PBEsol+U predicts that orthorhombic MgZnSeTe in Pmm2, no. 25 has a cell volume per atom of 27.1 A^3/atom.

Stillinger-Weber (force field) gives trigonal CdHg$_5$Te$_6$ in P31m, no. 157 (remark: without LO-TO splitting) a highest phonon wavenumber at q = 0 (without LO–TO splitting) of 187 cm^-1.

SevenNet-l3i5 (machine-learned potential) gives Cr2WMoN4 in P3m1 (-2% biaxial strain in the (0001) plane) an E$_{strained}$ − E$_{unstrained}$ of 15.74 meV/atom and a mean in-plane normal stress in the tension-positive convention of -13.82 GPa.

r2SCAN gives alpha-quartz silica (under an applied pressure of 1.5 GPa) (remark: doubtful) a m$_h$* (harmonic average over directions) of 3.143 m0.

MACE-MPA-0 (machine-learned potential) gives tetragonal Fe$_3$Co$_2$Ni in P4/mmm, no. 123 (+0.5% (100) biaxial strain) a cell volume per atom of 11.7 A^3/atom.

PBE gives tetragonal Rb$_2$Sn$_2$O$_5$ in P4/mmm, no. 123 (remark: without LO-TO splitting) a highest phonon wavenumber at q = 0 (without LO–TO splitting) of 598 cm^-1.

PBE+D3(BJ) predicts that In4Se3S in P3m1 has a cell volume per atom of 28.4 A^3/atom.

HSE06@PBE gives Bi2SiO5 in Cmc21 a theoretical minimum direct band gap of 3.952 eV.

PBE predicts that a sheet of Pb2SSe has an average nearest-neighbor distance of 2.761 Å, a height difference Δz between the highest and lowest atoms of 2.812 Å, a lattice parameter a of 4.328 Å, a unit cell dimension b of 4.374 Å and an average nearest-neighbor distance at the 3-coordinate Pb site of 2.904 Å.

PBEsol predicts that orthorhombic TaRuAlCo in Pmmm, no. 47 has a magnetic moment per atom of 0.16 μ_B/atom.

PBE gives cubic cesium lead bromide in Pm$\bar{3}$m, no. 221 a cell volume per atom of 43.4 A^3/atom. As measured, it has a volume of 40.45 Å³/atom (diffraction).

revPBE predicts that a sheet of MoSSe has a theoretical band gap of 1.46 eV.

BLYP predicts that cubic barium stannate has a theoretical band gap of 0.00 eV. Experiment gives BaSnO3 (Pm-3m) a band gap of 3.0 eV.

PET-OMAD-S (machine-learned potential) gives monoclinic ordered Sn$_{0.1}$Si$_{0.4}$Ge$_{0.5}$ in Cm, no. 8 (+0.8% [001] uniaxial strain) a cell volume per atom of 22.6 A^3/atom.

PBEsol predicts that Sc2Ni2SnTe in R3m has a G$_{Hill}$ of 66.07 GPa, an aggregate Young's modulus Y (VRH) of 164.3 GPa, a c$_{11}$ of 194.4 GPa, a c$_{12}$ of 63.63 GPa and a c$_{13}$ of 63.32 GPa.

AM05 gives anhydrite (calcium sulfate) (remark: doubtful) a m$_h$* (harmonic average over directions) of 3.602 m0.